Pb5SSe4 (I4/m), (100) surface, 9.6 Å film; DFT-PBEsol; theoretical band gap 0.84 eV
SiGe3O8 (P-4); DFT-HSE06; theoretical band gap 6.22 eV
InPtY2 (#123), (110)-oriented surface, 5.0 Å thick; r²SCAN+SOC; theoretical band gap 0.00 eV
AgSbTe2 (#227), (110)-oriented surface, 15.0 Å thick; r²SCAN+rVV10; theoretical band gap 0.00 eV; vs experiment: bulk AgSbTe2 (rocksalt, Fm-3m): band gap 0.01 eV
CsSe3Te (#14), (001)-oriented surface, 19.6 Å thick; HISS; theoretical band gap 1.61 eV
La2Sb (#129), (101)-oriented surface, 8.2 Å thick; DFT-PBEsol; theoretical band gap 0.00 eV; vs experiment: bulk La2Sb (I4/mmm): band gap 0 eV (a metal, no gap)
Al2GaSe4Te2Tl3 (#8); evGW@r²SCAN; theoretical band gap 0.62 eV
Al3Rh (#63); SOGGA11; theoretical band gap 0.00 eV
MoPd7 (#139), (100)-oriented surface, 9.7 Å thick; DFT-HSE06; theoretical band gap 0.00 eV
NbPtPd4 (Cmmm); optB88-vdW; theoretical band gap 0.00 eV
N4TaTi4 (#87), (100)-oriented surface, 10.0 Å thick; WC; theoretical band gap 0.00 eV
BiBr5Sr4 (#12), (010)-oriented surface, 9.2 Å thick; DFT-HSE06; theoretical band gap 1.48 eV
La2Se3 (#11), (001)-oriented surface, 8.4 Å thick; HISS; theoretical band gap 2.01 eV; vs experiment: bulk La2Se3 (I-43d): band gap 2.3 eV
Al4IrNi2Rh (#123), (110)-oriented surface, 10.4 Å thick; DFT (LDA); theoretical band gap 0.00 eV
MgNiSc (#63), (001)-oriented surface, 9.4 Å thick; HSEsol; theoretical band gap 0.00 eV
Zr2CoRuSi2 (C2/m); DFT (LDA); theoretical band gap 0.00 eV
BaBi4S12Sr (#12); SG4; theoretical band gap 0.26 eV
KNa2O4V (#121), (100)-oriented surface, 8.6 Å thick; vdW-DF-cx; theoretical band gap 3.33 eV
AgIn5Mg4 (#123), (110)-oriented surface, 4.5 Å thick; DFT-HSE06; theoretical band gap 0.00 eV
AgMg2Y, (110)-oriented slab, approximately 7 Å thick, with In on the outermost Mg sites; DFT-HSE06; theoretical band gap 0.00 eV
Au3Sc4Sn (#166); DFT-HSE06; theoretical band gap 0.00 eV
F3KLi2 (#139), (100)-oriented surface, 5.6 Å thick; DFT-PBEsol; theoretical band gap 6.00 eV
FeTeO3F (P21/c), (001) surface, 18.5 Å film; HSE12s (remark: not the ground state); theoretical band gap 3.27 eV
AlSr (#12); WC; theoretical band gap 0.00 eV
K2CN2 (C2/m), (100) surface, 10.9 Å film; HISS; theoretical band gap 3.35 eV
SSe2TeZn4 (#160); DFT-HSE06; theoretical band gap 1.33 eV
Cd3Mg2STe4 (#160), (11-20)-oriented surface, 8.9 Å thick; DFT-HSE06; theoretical band gap 2.59 eV
Ga2SSeTe (Cm), (010) surface, 3.9 Å film; HISS; theoretical band gap 3.23 eV
Co9NbTa2 (#166), (0001)-oriented surface, 12.3 Å thick; DFT-HSE06; theoretical band gap 0.00 eV
FeGe2NbSc (#12); r²SCAN+rVV10; theoretical band gap 0.00 eV
ZrIrCuAl (F-43m), (110) surface, 6.6 Å film; DFT-r2SCAN; theoretical band gap 0.00 eV
anatase HfO2, (110)-oriented surface, 8.4 Å thick; HSE06@PBE; theoretical band gap 5.48 eV; vs experiment: bulk HfO2 (P21/c): band gap 5.9 eV